DFT-r2SCAN run on Na3TbCl6 (Pca21, no. 29) finished: volume = 26 Å³ per atom
r2SCAN+rVV10 run on sodium hexachlorohafnate (R-3, no. 148) finished: volume = 25 Å³ per atom
DFT-r2SCAN run on NiSi3As (P-3m1, no. 164) finished: volume = 18 Å³ per atom
r2SCAN+rVV10 run on LaMgGeSb (P4/nmm) finished: volume = 26 Å³ per atom
DFT-r2SCAN run on ScHfCo2 (Fm-3m, no. 225) finished: volume = 16 Å³ per atom
HSE06+D3 run on LiBaBi (P63/mmc, no. 194) finished: volume = 31 Å³ per atom
DFT-r2SCAN run on Zr2RuPdP2 (P21/m) finished: volume = 16 Å³ per atom
r2SCAN+rVV10 run on TiPd (P4/mmm, no. 123), ISPIN = 1 finished: volume = 15 Å³ per atom [measured: TiPd (Pm-3m): volume 16.08 Å³/atom (diffraction)]